DFT results

CsNaI2 (space group P-3m1) | GGA-PBE | softest optical mode frequency at q = 0 (negative if unstable) 42.31 1/cm | one-third of the trace of the high-frequency dielectric tensor 3.055 | directionally averaged long-wavelength refractive index 1.748
tetragonal CuO2Sn (space group I4mm, no. 107) | GGA-PBEsol | lattice parameter along the a axis 3.811 Å | unit-cell edge length c 8.461 Å | density ρ 5.790 g/cc | mean NN distance 2.040 Å
Mn3SnN (space group R-3m) | optB88-vdW | D(E) averaged from about 0.4 eV below to about 0.4 eV above EF 0.756 states/eV per atom | maximum local spin moment 2.484 μB; vs experiment: Mn3SnN (T1 tetragonal (c/a > 1)): ordered moment = 3.5 μB (for Mn, Mn(III) site, approximate, preliminary data, neutron diffraction)
monoclinic C4NbTa4V3 (space group Pm, no. 6) | r2SCAN+rVV10 | D(E) averaged from about 0.4 eV below to about 0.4 eV above EF 0.390 states/eV per atom
rhombohedral MnSeTeZn (space group R-3m, no. 166), ↑↓↑↓ spin stacking of (0001) planes | LDA | magnetic moment 0.2 μ_B/atom
TiTaNbN3 (space group Imm2), +1% uniaxial strain along [010] | r²SCAN | D(E) averaged from about 0.2 eV below to about 0.2 eV above EF 0.388 states/eV per atom | total energy per atom referenced to zero strain 1.951 meV/atom | uniaxial normal stress (compression negative) 5.964 GPa
monoclinic AlInO3 (space group C2/m, no. 12), ε_[001] = +1.5%, uniaxial | WC | electron effective mass 0.28 m_0
vacancy-ordered double perovskite Cs2I6Zr, under biaxial strain of -0.8% in the (001) plane | PET-OMAD-S (machine-learned potential) | total energy per atom referenced to zero strain 0.340 meV/atom | mean biaxial stress (tension positive) -0.162 GPa
monoclinic Mg7O8Zn (space group P2/m, no. 10), +3% equibiaxial strain in (010), other strain components zero | MACE-MPA-0+D3(BJ) (machine-learned potential) | total energy per atom referenced to zero strain 19.85 meV/atom | mean biaxial stress (tension positive) 10.58 GPa
TaPbSe2 (space group P-6m2), -1% uniaxial strain along [11-20] | LDA | average strain perpendicular to the loading direction 0.216 %
Bi2Sb4Se3Te6, two-dimensional crystal, biaxially strained in plane by +2% | GGA-PBE | CBM depth below vacuum 4.8 eV
VWSb2 (space group P-3m1) | GGA-PBE | magnetic moment 0.2 μ_B/atom
trigonal Al3Ga5S8 (space group P3m1, no. 156), constrained to the Ga5Al3Se8 lattice | PBE0@PBE | computed E_gap 2.5 eV
matlockite-type BaBrF, ε_[110] = -1.2%, uniaxial | PET-OMat-S (machine-learned potential) | total energy per atom referenced to zero strain 0.583 meV/atom | uniaxial normal stress (compression negative) -0.587 GPa
Ga6P4SbAs (space group Pm) | GFN1-xTB (tight binding) (remark: without LO-TO splitting) | highest-frequency Γ mode without LO–TO splitting 324 1/cm
La2CoIn5Ga5 (space group I-4m2) | PET-OMat-S (machine-learned potential) | cell volume per atom 24 Å³ per atom
orthorhombic Si4TaW (space group Cmmm, no. 65) | GGA-PBEsol | cell volume per atom 14 Å³ per atom
Os2Al3 (space group I4/mmm) | GGA-PBE | ρλ along the c-axis 40.17 10⁻¹⁶ Ω m²
monoclinic BiSbSeTe2 (space group Cm, no. 8) | PET-OMat-S+D3(BJ) (machine-learned potential) | cell volume per atom 31 Å³ per atom
Mo2WS9 (space group P-3m1) | HSE06 | computed E_gap 0.0 eV
monoclinic Ga3InO6 (space group Cm, no. 8), ε_[001] = -1%, uniaxial | GGA-PBE | cell volume per atom 12 Å³ per atom
orthorhombic Ge2PdRu (space group Pmc21, no. 26) | optB88-vdW | cell volume per atom 16 Å³ per atom
rhombohedral GaO6Sc3 (space group R3, no. 146) | LDA | electron effective mass 0.78 m_0
trigonal C3Mo2Nb3W (space group P3m1, no. 156) | GGA-PBE | D(E) averaged from about 0.2 eV below to about 0.2 eV above EF 0.379 states/eV per atom
WMoS4, sheet, +1.5% uniaxial strain in its plane, at right angles to a shortest lattice vector | HSE06@PBE | CBM depth below vacuum 3.7 eV
hexagonal La2O3 (space group P-3m1, no. 164), ε_[1-100] = +1%, uniaxial | GGA-PBE | average strain perpendicular to the loading direction -0.415 %
hexagonal BN (space group P-6m2, no. 187), +2% equibiaxial strain in (0001), other strain components zero | GW (G0W0@PBEsol) | computed E_gap 5.8 eV; vs experiment: unstrained BN (P-6m2): optical gap = 6.04 eV (deep-UV cryogenic micro-photoluminescence of the exciton)
monoclinic Se4SnV (space group P2/m, no. 10) | GGA-PBEsol | magnetic moment 0.1 μ_B/atom
Ba2ZrTiO6 (space group Pmm2), at 6 GPa | PBEsol+U | computed E_gap 2.6 eV; vs experiment: Ba2ZrTiO6 (alloy, Pm-3m) at ambient pressure: band gap = 3.3 eV (diffuse reflectance)
Sc2AgSnN4 (space group P-6m2) | PET-MAD-S 1.6 (machine-learned potential) | bulk modulus B0 153 GPa
Pb2SSe, two-dimensional crystal, uniaxial ε = +1% along the shortest lattice translation | GGA-PBEsol (remark: doubtful) | valence band maximum below the vacuum level 4.4 eV
trigonal GeSi (space group P3m1, no. 156), under biaxial strain of +2.4% in the (0001) plane | PET-OMAD-S (machine-learned potential) | total energy per atom referenced to zero strain 12.47 meV/atom | mean biaxial stress (tension positive) 3.799 GPa